1. InGaAl10N10As2 (space group P1), +3% strain applied along the [100] axis: PBEsol density of states within about 0.4 eV of the Fermi level 0.080 states/eV per atom, energy relative to the unstrained cell 4.950 meV/atom, uniaxial stress, positive in tension 4.424 GPa
2. ZrTaNbMoS8 (space group Pmm2): r2SCAN density of states within about 0.4 eV of the Fermi level 0.364 states/eV per atom, spin polarisation near the Fermi level 20.81 %, largest spin moment on one atom 0.438 μB
3. VMoTaO6 (space group P4_2nm): WC (remark: not the ground state; doubtful) density of states within about 0.4 eV of the Fermi level 0.401 states/eV per atom
4. MnTiVSe4 (space group Cm), spin spiral with a rotation angle of 90°: WC density of states within about 0.4 eV of the Fermi level 0.714 states/eV per atom, largest spin moment on one atom 3.874 μB
5. Ta4Co7Ag (space group R-3m), -3% uniaxial deformation along [1-100], cell otherwise fixed: HSE06 density of states within about 0.4 eV of the Fermi level 0.522 states/eV per atom, spin polarisation near the Fermi level 13.48 %, largest spin moment on one atom 2.086 μB
6. V10NbW (space group P2/m): BEEF-vdW density of states within about 0.4 eV of the Fermi level 1.518 states/eV per atom
7. MgIn2SiSn2 (space group Ibam): SOGGA11 density of states within about 0.4 eV of the Fermi level 0.390 states/eV per atom
8. Fe14AlSn (space group Cmmm), (010)-plane biaxial strain: -1%: PBEsol density of states within about 0.4 eV of the Fermi level 0.963 states/eV per atom, spin polarisation near the Fermi level 0.69 %, largest spin moment on one atom 2.340 μB, energy relative to the unstrained cell 2.744 meV/atom, mean in-plane stress, positive in tension -3.506 GPa
9. LaRuIrAsP (space group Imm2): PBEsol density of states within about 0.4 eV of the Fermi level 0.531 states/eV per atom, energy relative to the C2221 order -5.534 meV/atom
10. Au7AgCuSn3 (space group Imm2): LAK density of states within about 0.4 eV of the Fermi level 0.306 states/eV per atom
11. Ba6NiCu (space group P-31c): PBEsol density of states within about 0.4 eV of the Fermi level 0.954 states/eV per atom, shear modulus (Hill average) 8.10 GPa, Young's modulus (Hill average) 20.11 GPa, elastic constant C11 23.77 GPa, elastic constant C12 7.66 GPa, elastic constant C13 6.59 GPa
12. TaIrP (space group Pnma): r2SCAN density of states within about 0.4 eV of the Fermi level 0.621 states/eV per atom
13. Cu5Pt7 (space group P3m1): r2SCAN density of states within about 0.4 eV of the Fermi level 0.747 states/eV per atom
14. TiSn3S7Te (space group P3m1): LDA density of states within about 0.4 eV of the Fermi level 0.260 states/eV per atom
15. MnAu2Al (space group Pmmm): HSE06 density of states within about 0.4 eV of the Fermi level 0.267 states/eV per atom, largest spin moment on one atom 4.354 μB
16. Pb4Si7C (space group Pm), constrained to the Sn4Si7C lattice: optB88-vdW density of states within about 0.4 eV of the Fermi level 0.214 states/eV per atom
17. CrInTe4 (space group P2/m), -1.5% uniaxial strain along [010]: PBEsol density of states within about 0.4 eV of the Fermi level 0.507 states/eV per atom, largest spin moment on one atom 2.570 μB, uniaxial stress, positive in tension -0.614 GPa
18. Fe14CoNi (space group I4/mmm): rMS-RPBEl density of states within about 0.4 eV of the Fermi level 0.728 states/eV per atom, spin polarisation near the Fermi level 5.18 %, largest spin moment on one atom 2.567 μB
19. Ruddlesden-Popper Sr2FeO4, uudd state: OFR2 density of states within about 0.4 eV of the Fermi level 0.204 states/eV per atom, largest spin moment on one atom 2.901 μB; vs experiment: Sr2FeO4 (I4/mmm): ordered moment 2.65 μB (for Fe, 1.8 K, neutron powder diffraction)
20. RbK2P (space group Pm-3m): TASK density of states within about 0.4 eV of the Fermi level 0.383 states/eV per atom
21. MgMoN2 (space group P3m1), P3m1 order with 25% unlike pairs: rSCAN density of states within about 0.4 eV of the Fermi level 0.283 states/eV per atom
22. Y6In3O2 (space group I4/mmm): r2SCAN+D3(BJ)-ATM density of states within about 0.4 eV of the Fermi level 0.469 states/eV per atom
23. Ga2BiO5 (space group C2/c): AM05 density of states within about 0.4 eV of the Fermi level 0.283 states/eV per atom
24. AlGaSnBi2 (space group P4/nmm): AM05 density of states within about 0.4 eV of the Fermi level 0.508 states/eV per atom
25. ScTi3N4 (space group P6_3/mmc): LDA density of states within about 0.4 eV of the Fermi level 0.363 states/eV per atom
26. OsBi6O12 (space group R-3): optPBE-vdW density of states within about 0.4 eV of the Fermi level 0.336 states/eV per atom
27. C2CuN2Se2 (space group C2/m): r2SCAN density of states within about 0.4 eV of the Fermi level 0.213 states/eV per atom, spin polarisation near the Fermi level -10.58 %, largest spin moment on one atom 0.264 μB
28. BaCa3Pt6Cu2 (space group R3m): mBEEF density of states within about 0.4 eV of the Fermi level 0.440 states/eV per atom
29. Mn2Fe2PdNi3 (space group C2/m): SOGGA density of states within about 0.4 eV of the Fermi level 0.970 states/eV per atom, largest spin moment on one atom 3.061 μB
30. Sn5S6Te4 (space group P3m1), +1.6% biaxial strain in the (0001) plane: rev-vdW-DF2 density of states within about 0.4 eV of the Fermi level 0.388 states/eV per atom, mean in-plane stress, positive in tension 1.276 GPa
31. Hf9Pd11 (space group I4/m): PBEsol density of states within about 0.4 eV of the Fermi level 0.725 states/eV per atom
32. W3MoSi8 (space group Cmmm), (010)-plane biaxial strain: +1.2%: r2SCAN density of states within about 0.4 eV of the Fermi level 0.105 states/eV per atom, energy relative to the unstrained cell 6.121 meV/atom, mean in-plane stress, positive in tension 6.037 GPa